Computed values

According to r²SCAN, Sn4C3Ge [#160] has a density of states N(E) averaged over approximately EF ± 0.2 eV of 0.159 states/eV per atom.

At the r²SCAN level, a neutral Cu interstitial in wurtzite ZnO [P63mc] (36-atom cell) shows a computed widest band gap in the vicinity of the Fermi level of 0.988 eV and a computed occupied-unoccupied gap of 0.000 eV. In the lab, undoped ZnO (P63mc) shows a band gap of 3.4 eV.

According to LDA (VWN), zinc incorporated on the aluminum sublattice (Zn_Al) in A15 AlNb3 [#223] (x_Zn = 25%) has a density of states N(E) averaged over approximately EF ± 0.4 eV of 1.264 states/eV per atom.

At the MACE-MPA-0 (machine-learned potential) level, zinc-blende BeS shows a cell volume per atom of 14.4 A^3/atom.

At the PBE+D3(BJ) level, a sheet of Mo3ReS5Te3 [Cm] (1 layer) shows an average nearest-neighbour interatomic distance of 2.468 angstrom, a thickness between the outermost atoms of 3.667 angstrom, a unit-cell parameter a of 3.252 angstrom and a lattice parameter b of 11.29 angstrom.

According to GGA-PBE, the (001) surface of IrO2 [P42/mnm] (4.8 Å film) has a density of states N(E) averaged over approximately EF ± 0.2 eV of 1.078 states/eV per atom.

At the PET-OMAD-S (machine-learned potential) level, ordered Zn0.75Cd0.25S0.75Se0.25 [#8] shows an incompressibility of 67 GPa.

At the GGA-PBEsol level, a (100)-oriented surface of ordered InAs0.6Sb0.4 [#119] (6.7 Å slab) shows an ionization potential of 4.60 eV.